{"compound": "Sc₆Mg₆ReAu₁₁Sn₁₂", "space_group": "Pm, no. 6", "method": "r2SCAN", "E_f [eV per atom]": -0.55}
{"compound": "BaSrAs", "space_group": "R3̄m, no. 166", "method": "rev-vdW-DF2, with faces that a learned potential relaxed and DFT didn't", "formation energy of a 5 nm nanoparticle from MLIP-relaxed slabs (no DFT relaxation) [eV per atom]": -0.753}
{"compound": "Sc₂Te₃", "space_group": "P2/m, no. 10", "system": "no spin", "method": "r2SCAN+rVV10", "E_f [eV per atom]": -1.41}
{"compound": "Ag3Mg2AsO6", "space_group": "C2/m", "method": "r2SCANh", "E_f [eV per atom]": -1.55}
{"compound": "GeSi4C5", "space_group": "I-4", "method": "HSE06", "cell volume per atom [Å³/atom]": 10.6}
{"compound": "ZrP₂(210) slab", "space_group": "Pnma, no. 62", "method": "r2SCAN", "γ_surf [J m⁻²]": 1.14}
{"compound": "Zr₅In₇Ga₅Sn₃", "space_group": "I4/m, no. 87", "method": "r2SCAN", "crystal density [g/cm3]": 7.83, "decomposition energy ΔE_d (compound minus competing phases) [meV atom⁻¹]": 97, "E_coh per atom [eV per atom]": 3.78, "density of states at the Fermi level [per eV per atom]": 0.39}
{"compound": "Ba₄GeSi", "space_group": "P4/mmm, no. 123", "method": "r2SCAN", "computed smallest direct band-gap energy E_g,dir [eV]": 0.14}
{"compound": "YNiIn₂", "space_group": "I4mm, no. 107", "method": "PBEsol", "magnetic moment [Bohr magnetons per atom]": 0.00}
{"compound": "Nb₃VO₁₀", "space_group": "C2/c, no. 15", "method": "HSE06", "computed smallest direct band-gap energy E_g,dir [eV]": 3.59}
{"compound": "Nb20C15O4", "space_group": "P2/m", "system": "(001) surface", "method": "r2SCAN", "work function [eV]": 6.50}
{"compound": "Cu₂NiGe", "space_group": "Pmmn, no. 59", "method": "r2SCAN", "computed electronic band gap [eV]": 0.00}
{"compound": "H2TeO4", "space_group": "P21/c", "method": "r2SCAN+D4", "crystal density [g/cm3]": 4.75, "decomposition energy ΔE_d (compound minus competing phases) [meV atom⁻¹]": 13}
{"compound": "K₂DyReO₆(100) slab", "space_group": "Fm3̄m, no. 225", "method": "r2SCAN", "γ_surf [J m⁻²]": 0.97}
{"compound": "MgBeInAsTe₂", "space_group": "P6₃mc, no. 186", "method": "r2SCAN+rVV10", "magnetic moment [Bohr magnetons per atom]": 0.00}
{"compound": "Ni₈AuSn₄Te₈(0001) slab", "space_group": "P6₃/mmc, no. 194", "method": "RPBE", "*COOH adsorption energy ΔE from RPBE [eV]": -0.48, "*HCOO adsorption energy ΔE from RPBE [eV]": -0.27, "ΔE_COOH* − ΔE_HCOO* calculated with RPBE [eV]": -0.21}
{"compound": "Tm11Sb2Te20", "space_group": "P2/m", "system": "pH: 7", "method": "a Pourbaix diagram (r2SCAN+rVV10, with tabulated energies of ions and oxides)", "ΔG_pbx (pH 7, 0 V) [eV per atom]": 0.85, "atomic fraction lost to dissolution or gas evolution at pH 7 and 0 V (excluding O and H) [%]": 33, "volume ratio of oxygen-containing solid products to the parent phase at pH 7 and 0 V": 0.0}
{"compound": "normal spinel MgGa₂O₄", "method": "a fit to the RPA's screening (on r2SCAN's bands)", "screening parameter μ [Å⁻¹]": 1.46}
{"compound": "inverse spinel NiGa₂O₄", "space_group": "Imma, no. 74", "method": "HSE06", "computed smallest direct band-gap energy E_g,dir [eV]": 3.07, "measured": "NiGa2O4 (alloy, Fd-3m): band gap 3.8 eV (film, spectroscopic ellipsometry)"}
{"compound": "Bi₂MgCdZnI₁₂", "space_group": "P312, no. 149", "method": "r2SCAN", "E_f [eV per atom]": -0.69}
{"compound": "Zr2Si2SbTe", "space_group": "P21/m", "method": "r2SCAN", "particle elongation (Gibbs–Wulff construction)": 1.06, "flatness of the Wulff polyhedron": 1.23, "Wulff area ratio A_{hkl}/A_total for the dominant form [%]": 26, "mean surface energy of the equilibrium morphology [J m⁻²]": 1.09, "E_f of a 5 nm nanoparticle [eV per atom]": -0.519, "sphericity of the Wulff shape": 0.93}
{"compound": "Li₄P₂Se₆", "space_group": "C2/m, no. 12", "method": "HSE06", "computed electronic band gap [eV]": 2.67}
{"compound": "TiMoTe(001) slab", "space_group": "I4/mmm, no. 139", "method": "r2SCAN", "adsorption energy of intact H₂O (r²SCAN) [eV]": -0.75}
{"compound": "PtSi₂", "space_group": "Fm3̄m, no. 225", "method": "r2SCAN", "magnetic moment [Bohr magnetons per atom]": 0.00}